First-principles data

ScTl2InBr6 [R3], neutral Sc on the Tl site (site 2 of 2), 30-atom simulation cell by DFT-r2SCAN (remark: doubtful: the run may have ended in a false, metastable or unconverged electronic or spin state) => calculated maximum bandgap in the neighbourhood of the Fermi energy 1.795 eV, calculated electronic gap between occupied and empty levels 0.000 eV
Sn2BiSb3Te8 [Cm] by DFT-HSE06 => calculated maximum bandgap in the neighbourhood of the Fermi energy 0.605 eV, calculated electronic gap between occupied and empty levels 0.605 eV
Zn2SnSiAs4 [I-4] by DFT-PBEsol => calculated maximum bandgap in the neighbourhood of the Fermi energy 0.492 eV, calculated electronic gap between occupied and empty levels 0.492 eV
Mg2AgAlTe4 [I-42m] by DFT-HSE06 => calculated maximum bandgap in the neighbourhood of the Fermi energy 2.683 eV, calculated electronic gap between occupied and empty levels 2.683 eV
MnZnCr4S8 [F-43m], neutral S vacancy (next to 3 Cr and 1 Zn), 28-atom simulation cell by PBEsol+U (remark: doubtful: the moment doesn't fit the electron count, so bands are partly filled on this k-mesh) => calculated maximum bandgap in the neighbourhood of the Fermi energy 0.345 eV, calculated electronic gap between occupied and empty levels 0.000 eV
orthorhombic magnesium germanium nitride, Bi dopant on a Ge site, site fraction 1/8 by DFT-HSE06 => calculated maximum bandgap in the neighbourhood of the Fermi energy 1.677 eV, calculated electronic gap between occupied and empty levels 0.957 eV, total magnetic moment per cell 1 μ_B, highest spin magnetic moment among all atomic sites 0.245 μ_B; vs observed: MgGeN2 (Pna21): band gap 4.28 eV (film, optical transmittance)
SnSi4 [I-4m2], neutral Si-on-Sn antisite, 30-atom cell by PBE0 => calculated maximum bandgap in the neighbourhood of the Fermi energy 1.317 eV, calculated electronic gap between occupied and empty levels 1.317 eV
MgCdZnSe3 [Imm2] by DFT (LDA) => calculated maximum bandgap in the neighbourhood of the Fermi energy 1.113 eV, calculated electronic gap between occupied and empty levels 1.113 eV
Cs2NiP2S6 [P21/c], neutral P vacancy, 44-atom simulation cell by DFT-HSE06 => calculated maximum bandgap in the neighbourhood of the Fermi energy 1.935 eV, calculated electronic gap between occupied and empty levels 1.935 eV, highest spin magnetic moment among all atomic sites 1.585 μ_B
Fr2Zn2Te3 [P-1] by DFT-HSE06 => calculated maximum bandgap in the neighbourhood of the Fermi energy 1.360 eV, calculated electronic gap between occupied and empty levels 1.360 eV
RbKAgP [Amm2], neutral Ag vacancy, 32-atom simulation cell by DFT-r2SCAN => calculated maximum bandgap in the neighbourhood of the Fermi energy 1.331 eV, calculated electronic gap between occupied and empty levels 0.000 eV
Ca2Ga2O5 [Ima2], Ge dopant on an O site (4-fold site), site fraction 1/20 by DFT-HSE06 => calculated maximum bandgap in the neighbourhood of the Fermi energy 1.831 eV, calculated electronic gap between occupied and empty levels 1.831 eV, total magnetic moment per cell 2 μ_B, highest spin magnetic moment among all atomic sites 0.608 μ_B